Computed values

Experiment gives unstrained NiSb (P63/mmc) a volume of 17.22 Å³/atom (diffraction). At the DFT-PBEsol level, breithauptite (NiSb) (space group P63/mmc) (-1.5% uniaxial strain along [0001]) shows an average volume per atom of 16.7 A^3/atom.
According to DFT-PBE, Li3KI4 (space group Pm-3m) has a heat of formation of -1.29 eV per atom.
As measured, RbH (Fm-3m) has a bulk modulus of 10 GPa (powder, high-pressure X-ray diffraction). According to DFT (LDA), rock-salt RbH (space group Fm-3m) has a compression modulus of 15 GPa.
Experiment gives unstrained FeSe2 (Pnnm) a volume of 16.48 Å³/atom (50 K, diffraction). According to WC, marcasite-type FeSe2 (+2.4% biaxial strain in the (100) plane) has an average volume per atom of 16.5 A^3/atom.
At the DFT-r2SCAN level, Li2PdIn (space group F-43m) shows an electronic density of states near the Fermi level (within about 0.2 eV) of 0.354 states/eV per atom and a mean magnitude of the group velocity on the Fermi surface of 9.307 10⁵ m/s.
When unstrained Mg2Si (Fm-3m) is measured, the band gap is 0.77 eV (extrapolated to 0 K). At the PBEsol+D3(BJ) level, Mg2Si (space group Fm-3m) (-2.25% biaxial strain in the (001) plane, other dimensions held) (remark: doubtful: the gap is so narrow that the bands may be crossed or inverted) shows a calculated VBM–CBM gap of 0.04 eV.
At the DFT-PBE level, B3 BeS (-1.5% uniaxial strain along [111]) shows a lowest zone-centre optic mode frequency (negative when imaginary) of 562.6 cm^-1.
At the GW (G₀W₀@PBE) level, AlScN2 (space group P3m1) (+2.4% biaxial strain in the (0001) plane) shows a calculated VBM–CBM gap of 3.82 eV.
Experiment gives HfB2 (P6/mmm) a volume of 9.90 Å³/atom (diffraction). At the PET-OMat-S (machine-learned potential) level, hexagonal HfB2 shows an average volume per atom of 10.0 A^3/atom.
According to WC, IrPtNiAl3 (space group P4mm) has an electronic density of states near the Fermi level (within about 0.2 eV) of 0.313 states/eV per atom.
In the lab, AlRu (Pm-3m) shows a volume of 13.39 Å³/atom (diffraction). At the DFT-r2SCAN level, CsCl-type AlRu shows an average volume per atom of 13.3 A^3/atom.
According to DFT-PBEsol, kotulskite (PdTe) (space group P63/mmc) (-1.2% uniaxial strain along [0001]) has an electronic density of states near the Fermi level (within about 0.2 eV) of 0.489 states/eV per atom, a mean magnitude of the group velocity on the Fermi surface of 6.094 10⁵ m/s, a free-carrier plasma energy averaged over all directions of 6.125 eV, an ab-plane unscreened plasma frequency of 5.607 eV, a ħω_p,c of 7.047 eV and a ρ × λ (directional average) of 9.284 10⁻¹⁶ Ω m².
When RbI (Fm-3m) is measured, the band gap is 6.1 eV (rocksalt). At the DFT-PBEsol level, rock-salt RbI (space group Fm-3m) shows a calculated VBM–CBM gap of 3.79 eV.
At the PET-OMAD-S (machine-learned potential) level, LiPF6 (space group R-3) (remark: without LO-TO splitting) shows a highest phonon wavenumber at q = 0 (without LO–TO splitting) of 803 cm^-1.
At the DFT-PBEsol level, AlBN2 (space group R3m) shows an average volume per atom of 8.2 A^3/atom.
Experimentally, MgGeN2 (Pna21) has a band gap of 4.28 eV (film, optical transmittance). According to GW (G₀W₀@PBE), MgGeN2 (space group R-3m) (+3% biaxial strain in the (0001) plane) has a calculated direct band gap of 3.215 eV.
According to WC+SOC, fluorite-type In2Au has an electronic density of states near the Fermi level (within about 0.2 eV) of 0.352 states/eV per atom and a mean magnitude of the group velocity on the Fermi surface of 10.98 10⁵ m/s.
At the DFT (LDA) level, PbPdHf (space group F-43m) shows a hole effective mass (harmonic mean over directions) of 0.429 m_e, a shear modulus (VRH average) of 56.79 GPa, a Hill Young's modulus EH of 149.7 GPa, a stiffness matrix element C11 of 199.7 GPa and a stiffness matrix element C12 of 106.0 GPa.
At the PET-OMAD-S (machine-learned potential) level, HfNb2N3 (space group I4/mmm) shows a heat of formation of -1.46 eV per atom.
As measured, unstrained BaSe (B1, Fm-3m) has a density of 5.02 g/cm³. At the DFT-PBEsol level, NaCl-type BaSe (-1% biaxial strain in the (001) plane) shows a mass density of 5.182 g/cm^3, an average nearest-neighbor distance ⟨dNN⟩ of 3.246 Å, a shortest Se nearest-neighbour distance of 3.246 Å, a distance from selenium to the furthest atom in its first coordination sphere of 3.289 Å and an εzz (z normal to the (001) plane) of 0.295 %.
Measurements on CsCl (Pm-3m) at ambient pressure find a band gap of 8.3 eV. At the DFT-HSE06 level, alpha-CsCl (space group Pm-3m) (at 1.5 GPa) shows a calculated VBM–CBM gap of 6.52 eV.
When LiCl (NaCl structure, Fm-3m) at ambient pressure is measured, the band gap is 9.5 eV (approximate value). At the r2SCAN+D3(BJ) level, rock-salt LiCl (space group Fm-3m) (at 7.5 GPa) shows a calculated direct band gap of 8.070 eV.
According to PET-OMAD-S (machine-learned potential), La4SbP3 (space group Pm-3m) has a polycrystalline shear wave velocity of 1.766 km/s and a ΘD (elastic) of 194.1 K.
At the DFT-PBEsol level, Al6WMo (space group P4/mmm) shows an electronic density of states near the Fermi level (within about 0.2 eV) of 0.754 states/eV per atom.
According to DFT-r2SCAN, bcc Ba has an EPC constant λ of 0.216 and an electron mean free path at 300 K of 13.97 nm.
As measured, unstrained AlP (cubic, F-43m) has a density of 2.4 g/cm³ (300 K). At the DFT-PBEsol level, zinc-blende AlP (space group F-43m) (+1% biaxial strain in the (001) plane) shows a mass density of 2.333 g/cm^3, an average nearest-neighbor distance ⟨dNN⟩ of 2.375 Å, a shortest Al nearest-neighbour distance of 2.375 Å, a distance from aluminum to the furthest atom in its first coordination sphere of 2.375 Å and an εzz (z normal to the (001) plane) of -1.045 %.
According to DFT (LDA), Zn2SSe (space group P-4m2) (-3% biaxial strain in the (001) plane, other dimensions held) has an elastic strain energy of 21.59 meV atom⁻¹ and an average in-plane stress (tensile positive) of -5.896 GPa.
At the HSEsol level, LiBSiO4 (space group I-4) (at 15 GPa) shows a calculated direct band gap of 9.683 eV.
According to DFT-PBEsol, TaWRuC (space group P-6m2) has a heat of formation of -0.22 eV per atom.
At the mBJ level, TiMg2O4 (space group Fd-3m) (on the lattice of Mg2SiO4) shows a me* of 3.17 m_e.
At the DFT-PBEsol level, AlInP2 (space group P3m1) shows a stiffness matrix element C13 of 40.84 GPa, a stiffness matrix element C33 of 153.5 GPa, a stiffness matrix element C44 of 30.28 GPa, a Poisson's ratio (Voigt–Reuss–Hill average) of 0.289, an empirically predicted hardness HV of 5.602 GPa and a longitudinal wave velocity of the polycrystalline aggregate of 5.805 km/s.
According to DFT-PBEsol, antiperovskite CdNi3N has an electronic density of states near the Fermi level (within about 0.2 eV) of 0.643 states/eV per atom, a free-carrier plasma energy averaged over all directions of 3.378 eV and a ρ × λ (directional average) of 13.96 10⁻¹⁶ Ω m².